DFT results

Calculations on trigonal sodium fluorotitanate (P-31m, no. 162) (constrained to the Ag2TiF6 lattice) with rMS-RPBEl yield a calculated band gap of 5.1 eV.
With HSE06, we obtain for InTe2 (P-3m1) a bulk modulus of 50 GPa.
Calculations on tetragonal V8Au (I4/mmm, no. 139) with SCAN+rVV10 yield a density of states within about 0.2 eV of the Fermi level of 0.951 states/eV per atom.
With HSE06, we obtain for monoclinic Cs3KAg2As2 (Pm, no. 6) (constrained to the Cs3KAg2P2 lattice) a mean distance to the nearest neighbour of 3.071 Å and a mean distance from the As site to its 2 nearest neighbours of 2.535 Å.
Calculations on orthorhombic PtO2F (C222_1, no. 20) with RPA@r2SCAN (remark: doubtful: it includes the strain energy of another functional's geometry) yield a formation energy of -0.2 eV per atom.
Calculations on tetragonal MnCo3Al2Ga2 (P4/mmm, no. 123) (P4/mmm atomic arrangement with 17% mixed pairs) with MACE-MPA-0 (machine-learned potential) yield an energy relative to the P4/mmm order with 8% unlike pairs of -11.87 meV/atom.
With PBEsol+DMFT, we obtain for PtNi3S6 (R3) a largest lasting moment of a d shell in the paramagnet of 0.296 μB, a largest instantaneous moment of a d shell of 1.141 μB and a mass enhancement of the quasiparticles of 1.356.
With HSE06, we obtain for Fe2In3 (P-3m1) (+2% biaxial strain in the (0001) plane, other dimensions held) a density of states within about 0.2 eV of the Fermi level of 0.279 states/eV per atom, a spin polarisation near the Fermi level of -0.37 %, a largest spin moment on one atom of 3.079 μB, an energy relative to the unstrained cell of 10.57 meV/atom and a mean in-plane stress, positive in tension of 2.456 GPa.
With PET-OMat-S (machine-learned potential), we obtain for rhombohedral NaLaIn2I6 (R3, no. 146) a shear modulus (Hill average) of 3.83 GPa, a Young's modulus (Hill average) of 10.29 GPa, an elastic constant C11 of 16.78 GPa, an elastic constant C12 of 9.95 GPa, an elastic constant C13 of 8.29 GPa and an elastic constant C33 of 13.21 GPa.
With TPSS, we obtain for monoclinic Bi2RuCoO6 (C2/m, no. 12) (remark: doubtful: it includes the strain energy of another functional's geometry) a formation energy of -0.9 eV per atom.
Calculations on rhombohedral GaBN2 (R3m, no. 160) with HSE06 yield a lattice constant a of 2.882 Å, a lattice constant c of 14.24 Å, a density of 5.276 g/cm³ and a mean distance to the nearest neighbour of 1.646 Å.
With MACE-MPA-0 (machine-learned potential), we obtain for Mn3Pt2Fe3 (R-3m) (remark: not the ground state; without LO-TO splitting) a highest zone-center phonon frequency of 239 cm⁻¹.
Calculations on orthorhombic ZnGa2Po4 (Aem2, no. 39) with PBEsol+D3 (remark: doubtful: it includes the strain energy of another functional's geometry) yield an energy relative to the I-4 order of 8.257 meV/atom.
Calculations on TaIr2 (Fd-3m) with HSE06 yield a formation energy of -0.3 eV per atom.
With PBEsol, we obtain for Rb2NaP (P63/mmc) an elastic constant C33 of 19.02 GPa, an elastic constant C44 of 10.32 GPa, a Poisson's ratio (Hill average) of 0.252, a longitudinal speed of sound in a polycrystal of 3.165 km/s, a transverse speed of sound in a polycrystal of 1.823 km/s and an elastic Debye temperature of 187.8 K.
With r2SCAN, we obtain for rock-salt YP (Fm-3m) a volume of 23 Å³ per atom. Measurements on it find a volume of 22.57 Å³/atom (diffraction).